Calculated properties

With PBEsol, we obtain for Sc6Al2PO11 (P1) (close pair) a calculated maximum gap around the Fermi energy of 2.021 eV and a calculated occupied-unoccupied gap of 2.021 eV. Calculations on a mercury-for-gallium substitution (HgGa) (site 2 of 2) in Ga3BP4 (P-4m2, tetragonal) (1 in 12) with GAM (remark: doubtful) yield a calculated maximum gap around the Fermi energy of 0.545 eV. Calculations on a neutral selenium interstitial (Se_i) in Be2CdZn2Se5 (R3m, rhombohedral) (40-atom cell) with HSE06 yield a calculated maximum gap around the Fermi energy of 2.416 eV and a calculated occupied-unoccupied gap of 2.416 eV. Calculations on neutral antisite calcium on the sodium sublattice (CaNa) in Na3Ca3InP4 (P63mc, hexagonal) (44-atom cell) with HSE06 (remark: doubtful: differences from other cells or methods may come from unequal k-meshes, smearings or other settings) yield a calculated maximum gap around the Fermi energy of 1.510 eV. With HSEsol, we obtain for wurtz-stannite Cu2HgSiSe4 a calculated maximum gap around the Fermi energy of 1.103 eV and a calculated occupied-unoccupied gap of 1.103 eV. With PBEsol, we obtain for ScVO4 (C2/c) a calculated maximum gap around the Fermi energy of 2.348 eV and a calculated occupied-unoccupied gap of 2.348 eV. In the lab, ScVO4 (I41/amd) shows an optical gap of 3.49 eV (77 K, lowest band of the luminescence excitation spectrum). With B1WC, we obtain for an antimony-for-carbon substitution (SbC) in rhombohedral silver fulminate (AgNCO) (1 in 6) (remark: doubtful: a hybrid seldom loses a moment, so this one has probably kept a false state from its start) a calculated maximum gap around the Fermi energy of 0.810 eV, a calculated occupied-unoccupied gap of 0.000 eV, a total spin magnetic moment of the cell of 0.000 μ_B and a maximum atom-resolved spin moment of 0.001 μ_B. Calculations on a tin-for-gallium substitution (SnGa) in GaBPAs (R3m, rhombohedral) (under -1.2% of biaxial strain in the (0001) plane (on the ordered crystal's own axes), 1 in 7) with HSE06 yield a calculated maximum gap around the Fermi energy of 0.865 eV and a calculated occupied-unoccupied gap of 0.000 eV. With r2SCAN, we obtain for Hf substituting for Mg in rock-salt MgSe (Fm-3m) (1 in 16) (remark: doubtful: the moment doesn't fit the electron count, so bands are partly filled on this k-mesh) a calculated maximum gap around the Fermi energy of 2.453 eV and a calculated occupied-unoccupied gap of 0.000 eV. Experimentally, undoped MgSe (zinc blende, F-43m) has a band gap of 4.05 eV (300 K). Calculations on the neutral lithium interstitial (Li_i) in MgPb6S7 (P-1, triclinic) (28-atom cell) with HSE06 yield a calculated maximum gap around the Fermi energy of 1.209 eV and a calculated occupied-unoccupied gap of 0.000 eV. Calculations on an yttrium-for-indium substitution (YIn) (site 1 of 2) in gamma-indium monoselenide (1 in 14) with HSE06+D3(BJ) yield a calculated maximum gap around the Fermi energy of 0.457 eV and a calculated occupied-unoccupied gap of 0.457 eV. Experiment gives undoped InSe (γ, R3m) a band gap of 1.29 eV. With HSE12, we obtain for a neutral selenium vacancy (VSe) (site 1 of 2) in Zn4SSe2Te (I-4, tetragonal) (32-atom cell) a calculated maximum gap around the Fermi energy of 1.953 eV and a calculated occupied-unoccupied gap of 1.953 eV. Calculations on Hf3ZrS5Se3 (P3m1, trigonal) with r2SCAN+D3(BJ)-ATM yield a calculated maximum gap around the Fermi energy of 0.466 eV and a calculated occupied-unoccupied gap of 0.466 eV. With HISS, we obtain for Sr2AlNbO6 (Fm-3m) a calculated maximum gap around the Fermi energy of 5.438 eV and a calculated occupied-unoccupied gap of 5.438 eV. With HSE06, we obtain for Zr substituting for V in Ba3V2O8 (R-3m) (1 in 4) a calculated maximum gap around the Fermi energy of 3.171 eV, a calculated occupied-unoccupied gap of 1.770 eV, a total spin magnetic moment of the cell of 1 μ_B and a maximum atom-resolved spin moment of 0.443 μ_B. Experiment gives undoped Ba3V2O8 (R-3m) a band gap of 3.8 eV (powder, diffuse reflectance). Calculations on a neutral Se vacancy (site 2 of 2) in ZrSSe (Pmn21) (24-atom cell) with HSE06+D3(BJ) yield a calculated maximum gap around the Fermi energy of 0.511 eV, a calculated occupied-unoccupied gap of 0.000 eV, a total spin magnetic moment of the cell of 1.999 μ_B and a maximum atom-resolved spin moment of 0.360 μ_B. When undoped ZrSSe (alloy, P-3m1) is measured, the band gap is 1.32 eV (optical absorption). Calculations on Hf2Sn2S3Se5 (P3m1, trigonal) with LDA yield a calculated maximum gap around the Fermi energy of 0.264 eV and a calculated occupied-unoccupied gap of 0.264 eV. With DD-r2SCANH, we obtain for a manganese-for-magnesium substitution (MnMg) in magnesium cyanamide (R-3m, rhombohedral) (1 in 8) a calculated maximum gap around the Fermi energy of 5.946 eV, a calculated occupied-unoccupied gap of 5.946 eV, a total spin magnetic moment of the cell of 5 μ_B and a maximum atom-resolved spin moment of 4.582 μ_B. With HSE06+D3(BJ), we obtain for C substituting for N in ZnN2F2 (C2/m) (1 in 14) a calculated maximum gap around the Fermi energy of 4.249 eV, a calculated occupied-unoccupied gap of 2.579 eV, a total spin magnetic moment of the cell of 1 μ_B and a maximum atom-resolved spin moment of 0.404 μ_B. Calculations on LaYCu2O2Te2 (P4mm) with evGW0@r2SCAN yield a calculated maximum gap around the Fermi energy of 1.945 eV and a calculated occupied-unoccupied gap of 1.945 eV. Calculations on neutral antisite gallium on the aluminum sublattice (GaAl) in Ga2AlN3 (C2221, orthorhombic) (48-atom cell) with HISS yield a calculated maximum gap around the Fermi energy of 4.626 eV and a calculated occupied-unoccupied gap of 4.626 eV. Experiment gives Ga2AlN3 (alloy, P63mc) a band gap of 4.09 eV (film, photoluminescence peak). With HSE06, we obtain for a niobium-for-tantalum substitution (NbTa) in cubic double perovskite strontium aluminum tantalate (1 in 4) a calculated maximum gap around the Fermi energy of 4.933 eV and a calculated occupied-unoccupied gap of 4.933 eV. Calculations on the neutral oxygen interstitial (O_i) in AcGaF6 (R-3m, rhombohedral) (24-atom cell) with revPBE0 yield a calculated maximum gap around the Fermi energy of 5.444 eV, a calculated occupied-unoccupied gap of 5.444 eV, a total spin magnetic moment of the cell of 2 μ_B and a maximum atom-resolved spin moment of 1.639 μ_B. Calculations on a gold-for-silver substitution (AuAg) in BaAg2F8 (I422, tetragonal) (1 in 6) with MN12-SX yield a calculated maximum gap around the Fermi energy of 4.183 eV and a calculated occupied-unoccupied gap of 4.183 eV. Calculations on In substituting for Ga (site 2 of 2) in Ga3AlP4 (I-42m) (1 in 15) with HISS yield a calculated maximum gap around the Fermi energy of 2.565 eV and a calculated occupied-unoccupied gap of 2.565 eV. Calculations on a sodium-for-potassium substitution (NaK) in K2SiP2 (Ibam, orthorhombic) (1 in 12) with PBEsol yield a calculated maximum gap around the Fermi energy of 1.117 eV and a calculated occupied-unoccupied gap of 1.117 eV. With HSE06, we obtain for the neutral oxygen interstitial (O_i) in In3N2P (Cc, monoclinic) (36-atom cell) a calculated maximum gap around the Fermi energy of 0.394 eV and a calculated occupied-unoccupied gap of 0.394 eV. Calculations on a neutral cadmium vacancy (VCd) (site 6 of 8) in Cd8SSe7 (P3m1, trigonal) (48-atom cell) with SOGGA11-X (remark: doubtful: the run may have ended in a false, metastable or unconverged electronic or spin state) yield a calculated maximum gap around the Fermi energy of 1.441 eV, a calculated occupied-unoccupied gap of 0.000 eV, a total spin magnetic moment of the cell of 0.500 μ_B and a maximum atom-resolved spin moment of 0.132 μ_B. Calculations on 4H-tin disulfide with r2SCAN yield a calculated maximum gap around the Fermi energy of 1.593 eV and a calculated occupied-unoccupied gap of 1.593 eV. Experimentally, it has a band gap of 2.22 eV (4-layer polytype, optical absorption). Calculations on chalcopyrite CuAlS2 (I-42d) with DD-RSH-CAM yield a calculated maximum gap around the Fermi energy of 3.783 eV and a calculated occupied-unoccupied gap of 3.783 eV. In the lab, it shows a band gap of 3.46 eV (chalcopyrite). Calculations on Pb substituting for K in KLaSiS4 (P21) (1 in 4) with HSE06 yield a calculated maximum gap around the Fermi energy of 2.282 eV, a calculated occupied-unoccupied gap of 0.956 eV, a total spin magnetic moment of the cell of 1 μ_B and a maximum atom-resolved spin moment of 0.250 μ_B. With r2SCAN, we obtain for the neutral oxygen interstitial (O_i) in Na2B2Se7 (P-1, triclinic) (44-atom cell) a calculated maximum gap around the Fermi energy of 1.805 eV and a calculated occupied-unoccupied gap of 1.805 eV.